Calculated properties

## cubic Ni$_4$ScMg (F-43m, No. 216), $\mathrm{v_{Mg}}^{0}$ center, 24-site supercell, all Δμ = 0 relative to the elemental phases
DFT (LDA) results
remark: doubtful: it includes the strain energy of another functional's geometry
formation energy E$_f$: 2.29 eV

## MgPd7Te2 (I4/mmm)
DFT (PBEsol) results
electronic DOS in a window of about ±0.4 eV centered on the Fermi energy: 0.435 states/eV per atom

## HP-Bi$_2$O$_3$, $\mathrm{Pd_{Bi}}$ center (5-fold site), dopant: Pd, 6.25%
hybrid DFT (HSE06) results
calculated widest gap in the density of states around E$_F$: 1.984 eV
calculated energy gap between occupied and unoccupied states: 1.984 eV
net spin magnetic moment per cell: 1 μB
largest local magnetic moment (spin contribution): 0.520 μB
experimental value: Bi2O3 (P21/c): optical gap 2.79 eV (at an unstated temperature, by diffuse reflectance, on a powder of microrods)

## ScCu5 (F-43m), neutral Sc vacancy, 48-atom cell
rev-vdW-DF2 results
electronic DOS in a window of about ±0.4 eV centered on the Fermi energy: 0.530 states/eV per atom

## rhombohedral Mo$_2$W$_3$Nb$_2$ (R-3m, No. 166), $\mathrm{v_{W}}^{0}$ center (next to 6 Mo and 2 W), 28-site supercell, all Δμ = 0 relative to the elemental phases
SevenNet-0 (machine-learned potential) results
formation energy E$_f$: 3.37 eV

## tetragonal GaRh$_2$CaSi (I4mm, No. 107), (100) facet, t$_{film}$ = 8.2 Å
DFT (PBEsol) results
surface energy γ: 1.76 J/m^2

## Ti2NbMoSe8 (Cm)
r2SCAN+rVV10 results
unit cell dimension a: 26.39 Å
b lattice parameter: 3.420 Å
lattice constant c: 5.986 Å

## triclinic Ag$_7$Au$_3$ (P-1, No. 2), $\mathrm{Pt_{Au}}$ center (next to 10 Ag and 2 Au), on 1 of 9 sublattice sites
DFT (r2SCAN) results
remark: doubtful
electronic DOS in a window of about ±0.4 eV centered on the Fermi energy: 0.235 states/eV per atom

## orthorhombic Pt$_5$Mo (Cmmm, No. 65), (010) facet, t$_{film}$ = 17.7 Å
DFT (r2SCAN) results
average nearest-neighbor distance: 2.715 Å
distance between the top and bottom atomic planes of the slab: 15.59 Å
minimum interatomic distance: 2.684 Å

## InAl4As4Sb (R3m), neutral Cu interstitial, 40-atom cell
SCAN0 results
calculated widest gap in the density of states around E$_F$: 0.456 eV
calculated energy gap between occupied and unoccupied states: 0.000 eV

## tetragonal TiSc$_4$As$_5$ (I4/m, No. 87)
PET-OMat-S (machine-learned potential) results
atomic volume: 19.9 Å^3/atom

## tetragonal Zn$_2$SiO$_4$ (I-42m, No. 121), (100) facet, t$_{film}$ = 7.1 Å
rigid-ion Morse (force field) results
surface energy γ: 1.24 J/m^2

## orthorhombic MoW$_4$Nb (Amm2, No. 38), (010) facet, t$_{film}$ = 6.3 Å
hybrid DFT (HSE06) results
calculated bandgap: 0.00 eV

## tetragonal Al$_3$Ru$_2$ (I4/mmm, No. 139), (110) facet, t$_{film}$ = 8.7 Å
DFT (r2SCAN) results
WF: 4.61 eV

## monoclinic AgGeSeS$_2$ (C2/m, No. 12), 2D sheet, 1-layer slab
r2SCAN+D3(BJ) results
enthalpy of formation: -0.20 eV/atom

## monoclinic Cu$_5$Rh (C2/m, No. 12)
GAM results
electronic DOS in a window of about ±0.2 eV centered on the Fermi energy: 0.429 states/eV per atom